| Compound | Symmetry | System | Theory | Remark | Atomic volume [Å³/atom] | experiment |
|---|---|---|---|---|---|---|
| ordered Ta$_{0.5}$Nb$_{0.5}$As$_{2}$ | Cm, #8 | - | HISS+SOC | - | 17.7 | - |
| Ti$_{2}$Nb$_{4}$C$_{3}$ | P$\bar{3}$m1, #164 | - | PET-OMAD-S (machine-learned potential) | - | 13.5 | - |
| LiScRhSb | F-43m | - | PET-OMAD-S (machine-learned potential) | - | 16.1 | - |
| SeS$_{2}$ | C2, #5 | +1% uniaxial strain parallel to [010] | rev-vdW-DF2 | doubtful: it relaxed to a cell whose proportions differ from the given one's by over 8% | 24.4 | - |
| Ge$_{9}$C | R3m, #160 | - | PET-OMAD-S (machine-learned potential) | - | 20.5 | - |
| cristobalite-type PNO | I2$_{1}$2$_{1}$2$_{1}$, #24 | -1% isotropic strain within the (010) plane | PET-MAD-S 1.6 (machine-learned potential) | - | 12.2 | - |
| Zr$_{2}$ZnIn | P4/mmm, #123 | - | HISS | - | 20.1 | - |
| BaSr2O3 | Immm | - | WC | - | 18.9 | - |
| BaSr$_{2}$ZnSi$_{2}$O$_{8}$ | P$\bar{3}$m1, #164 | -0.75% isotropic strain within the (11$\bar{2}$0) plane | rigid-ion Morse (force field) | - | 13.3 | - |
| V$_{5}$RuSi$_{2}$ | P$\bar{4}$m2, #115 | - | BEEF-vdW | - | 12.9 | - |
| Zr$_{2}$AuGa | P4/mmm, #123 | - | DFT-LDA | - | 18.0 | - |
| K$_{4}$CaSnSe$_{2}$Te$_{2}$ | Pm, #6 | - | r²SCAN+rVV10+SOC | - | 40.0 | - |
| MgMoO$_{4}$ | C2/c, #15 | - | DFT (PBEsol) | - | 11.3 | MgMoO4 (C2/m): volume = 13.23 Å³/atom (293 K, diffraction) |
| LiInO$_{2}$ | I$\bar{4}$2d, #122 | - | r2SCAN meta-GGA | - | 12.8 | - |
| PbRu$_{2}$O$_{6}$ | P$\bar{3}$1m, #162 | - | r2SCAN meta-GGA | - | 13.3 | - |
| Al3GaTe4 | Pm-3m | - | HISS | - | 24.5 | - |